Computed values

Calculations on Ir2Rh(001) surface (Immm) (d_slab = 4.0 Å) with HSE yield a calculated band gap of 0.00 eV.
Calculations on Ge3SeTe2 (P3m1) with HSE yield a calculated smallest direct gap of 1.041 eV.
Calculations on Ga incorporated on the Al sublattice (Ga_Al) in β1-Cu3Al (Fm-3m) (1 in every 8 substituted) with r²SCAN yield a substitution energy of 0.40 eV.
Calculations on Fe4Pt5 (I4/mmm) with r²SCAN yield a density of states within about 0.4 eV of the Fermi level of 0.779 states/eV per atom, a spin polarisation near the Fermi level of -55.29 % and a largest spin moment on one atom of 3.333 μB.
With r²SCAN, we obtain for In4SnTe5(100) surface (I4/mmm) (d_slab = 8.8 Å) a work function of 4.52 eV.
Calculations on ordered MgGeSb0.5AsP0.5 (C2) with r²SCAN yield a hole mass (harmonic mean over directions) of 0.198 m_e, a shear modulus (Hill average) of 27.89 GPa, a Young's modulus (Hill average) of 72.15 GPa, an energy of mixing from MgGeSbAs and MgGeAsP in the I212121 structure of 0.781 meV/atom, a Poisson's ratio (Hill average) of 0.293 and a longitudinal speed of sound in a polycrystal of 4.854 km/s.
With HSE, we obtain for MnGaAlO4 (Cmcm) (remark: not the ground state) a calculated widest gap near the Fermi level of 2.571 eV, a calculated gap between filled and empty levels of 2.571 eV and a largest spin moment on one atom of 4.456 μB.
Calculations on Au incorporated on the Fe sublattice (Au_Fe) in thiospinel Lu2FeS4 (1 in every 4 substituted) with PBEsol+DMFT yield a largest lasting moment of a d shell in the paramagnet of 3.475 μB and a largest instantaneous moment of a d shell of 3.543 μB.
With GGA-PBEsol, we obtain for ScZr4Cu(110) surface (P4/mmm) (d_slab = 6.7 Å) a calculated band gap of 0.00 eV.
With r2SCAN+rVV10, we obtain for Cu2Sb-type MnAlGe a density of states within about 0.4 eV of the Fermi level of 0.345 states/eV per atom, a spin polarisation near the Fermi level of 32.08 % and a largest spin moment on one atom of 2.622 μB. When it is measured, the ordered moment is 1.4 μB (powder, for Mn, neutron diffraction).
Calculations on the (10-10) surface of CdCo2F6 (P-31m) (9.0 Å film) with r²SCAN yield a magnetic moment of 0.67 μB per atom.
With GGA-PBEsol, we obtain for a neutral Sn vacancy (V_Sn) (next to 9 Mg and 3 Sn) in Mg4Sn3 (Immm) (35-atom simulation cell, Mg-rich chemical potentials) a formation energy of 0.63 eV.
Calculations on HfZrSiGeO8 (I-4m2) with GGA-PBEsol yield a bulk modulus of 218 GPa.
Calculations on VMoMnFeAl (R3m) with r²SCAN yield a formation energy of -0.08 eV per atom.
Calculations on Mg2Rh6C(111) surface (Fm-3m) (d_slab = 4.5 Å) with r2SCAN+D3(BJ) yield a surface energy of 2.45 J/m².
Calculations on YNbN2O(010) surface (Pmc21) (d_slab = 12.3 Å) with HISS yield an electron affinity of 2.74 eV.